According to DFT-PBEsol, rhombohedral ordered Ga0.5Al0.5N (R-3m) (biaxially strained by -2% in the (0001) plane) has a lowest optical phonon at the zone centre (negative if imaginary) of 209.0 cm⁻¹, a mean electronic relative permittivity of 6.121, a long-wavelength refractive index (mean over directions) of 2.474 and a birefringence (extraordinary less ordinary index) of 0.054. In experiments on Ga0.5Al0.5N (alloy, P63mc), the electronic permittivity is 4.4 (film, in the basal plane, infrared ellipsometry). At the rSCAN level, a 2D form of MoTe2 shows a lowest optical phonon at the zone centre (negative if imaginary) of 117.7 cm⁻¹. According to DFT-PBE, tetragonal NbLaO4 (P-4m2) (in the LuNbO4 lattice) has a lowest optical phonon at the zone centre (negative if imaginary) of -222.6 cm⁻¹. At the SevenNet-l3i5 (machine-learned potential) level, hexagonal AlRbSiO4 (P63) shows a lowest optical phonon at the zone centre (negative if imaginary) of 63.67 cm⁻¹. At the DFT (LDA) level, SbNbO4 (Cmmm) (at 8 GPa) shows a lowest optical phonon at the zone centre (negative if imaginary) of -167.9 cm⁻¹. According to PBE+D3(BJ), AlB5As6 (P-6m2) has a lowest optical phonon at the zone centre (negative if imaginary) of -325.0 cm⁻¹. According to DFT-PBEsol, ZrVN2 (P-3m1) (-1.5% biaxial strain in the (0001) plane) has a lowest optical phonon at the zone centre (negative if imaginary) of 190.0 cm⁻¹. At the DFT-PBE level, rhombohedral CdPbSSe (R3m) shows a lowest optical phonon at the zone centre (negative if imaginary) of 59.43 cm⁻¹. According to DFT-PBEsol, zinc-blende InAs (biaxially strained by -2.4% in the (001) plane) has a lowest optical phonon at the zone centre (negative if imaginary) of 220.2 cm⁻¹. At the PBE+D3(BJ) level, hexagonal ordered InSe0.5S0.5 (P-6m2) (biaxially strained by +3% in the (0001) plane) shows a lowest optical phonon at the zone centre (negative if imaginary) of 21.18 cm⁻¹. According to PET-MAD-S 1.6 (machine-learned potential), orthorhombic ordered Sn0.5Si0.5O2 (Cmmm) (biaxially strained by -1% in the (001) plane) has a lowest optical phonon at the zone centre (negative if imaginary) of 148.4 cm⁻¹. According to PBE+D3(BJ), hexagonal ordered AlSe0.5S0.5 (P-6m2) (-3.6% (0001) biaxial strain, out-of-plane dimension fixed) has a lowest optical phonon at the zone centre (negative if imaginary) of 30.38 cm⁻¹ and a mean electronic relative permittivity of 6.996. At the SevenNet-l3i5 (machine-learned potential) level, tetragonal LiInO (P4/mmm) (biaxially strained by -1.5% in the (001) plane) shows a lowest optical phonon at the zone centre (negative if imaginary) of 126.2 cm⁻¹. According to PET-OMat-S (machine-learned potential), tetragonal NbTi3HfN5 (I4mm) has a lowest optical phonon at the zone centre (negative if imaginary) of 92.15 cm⁻¹. At the DFT-PBEsol level, trigonal GeSi2 (P-3m1) (biaxially strained by -1% in the (0001) plane) shows a lowest optical phonon at the zone centre (negative if imaginary) of 72.72 cm⁻¹. According to DFT-PBE, ThCr2Si2-type Pd2LaAs2 has a lowest optical phonon at the zone centre (negative if imaginary) of 40.14 cm⁻¹. At the optB88-vdW level, hexagonal WOS (P-6m2) shows a lowest optical phonon at the zone centre (negative if imaginary) of 15.55 cm⁻¹. At the PET-OMat-S (machine-learned potential) level, orthorhombic PdIrSi2 (Pmm2) (remark: doubtful: it relaxed to a cell whose proportions differ from the given one's by over 8%) shows a lowest optical phonon at the zone centre (negative if imaginary) of 122.2 cm⁻¹. At the DFT-PBE level, CaY (Pm-3m) (-3% uniaxial strain along [110]) shows a lowest optical phonon at the zone centre (negative if imaginary) of 168.9 cm⁻¹. According to DFT-PBEsol, tetragonal Al3As2Sb (I-4m2) has a lowest optical phonon at the zone centre (negative if imaginary) of 67.35 cm⁻¹. At the GFN1-xTB (tight binding) level, a 2D form of NbS2 shows a lowest optical phonon at the zone centre (negative if imaginary) of 124.4 cm⁻¹. According to PET-OMat-S (machine-learned potential), monoclinic CrZr2HfN4 (C2/m) has a lowest optical phonon at the zone centre (negative if imaginary) of 86.16 cm⁻¹. At the GFN1-xTB (tight binding) level, CuPt-ordered InGaP2 (R3m) (-1.5% biaxial strain in the (0001) plane) shows a lowest optical phonon at the zone centre (negative if imaginary) of 52.25 cm⁻¹. At the DFT (LDA) level, SrSn2 (P6/mmm) shows a lowest optical phonon at the zone centre (negative if imaginary) of -32.43 cm⁻¹.